Computed values

According to LDA, trigonal Zn2PBr (P3m1, no. 156) has a volume of 21.8 Å³/atom. According to PBE, CoCu (P-3m1) has a volume of 11.4 Å³/atom. At the PET-OMat-S (machine-learned potential) level, tetragonal Cu2TlInS4 (I-4, no. 82) shows a volume of 22.3 Å³/atom. According to PET-OMat-S (machine-learned potential), tetragonal CoNiCu2 (P4mm, no. 99) has a volume of 11.3 Å³/atom. According to PET-OMat-S (machine-learned potential), orthorhombic Ti2AlBi (Pmma, no. 51) has a volume of 19.2 Å³/atom. According to LDA, rhombohedral CoNiSi2Ge2 (R-3m, no. 166) ((2,2) superlattice) has a volume of 13.3 Å³/atom. According to optB88-vdW, HfSn3S8 (Cm) has a volume of 23.5 Å³/atom. According to SevenNet-l3i5 (machine-learned potential), tetragonal NaLaTiSnO6 (P4mm, no. 99) ((1,1) superlattice) has a volume of 12.8 Å³/atom. According to r2SCAN, BiSb (P21/m) (2 + 2 superlattice) has a volume of 34.4 Å³/atom. At the GFN1-xTB (tight binding) level, monoclinic Mo2W2S4Se3Te (Pm, no. 6) ((1,1) superlattice) (remark: doubtful: it relaxed to a cell whose proportions differ from the given one's by over 8%) shows a volume of 18.1 Å³/atom. At the MACE-MPA-0 (machine-learned potential) level, orthorhombic AlGaN2 (Pmm2, no. 25) ((3,3) superlattice) shows a volume of 11.2 Å³/atom. At the SevenNet-l3i5+D3(BJ) (machine-learned potential) level, otavite (CdCO3) shows a volume of 11.8 Å³/atom. As measured, it has a volume of 11.39 Å³/atom (diffraction). At the PBEsol level, orthorhombic WB4 (Immm, no. 71) shows a volume of 8.5 Å³/atom. Experimentally, WB4 (P63/mmc) has a volume of 7.42 Å³/atom (diffraction). According to PBEsol, Zn2SeS (P3m1) (2 + 2 superlattice) has a volume of 20.8 Å³/atom. According to PET-OMat-S (machine-learned potential), monoclinic Pt2NiPdGe4 (Pm, no. 6) ((1,1) superlattice) has a volume of 16.0 Å³/atom. According to PBE, orthorhombic Ta2Ti2Si3Ge (Pmm2, no. 25) ((2,2) superlattice) has a volume of 15.6 Å³/atom.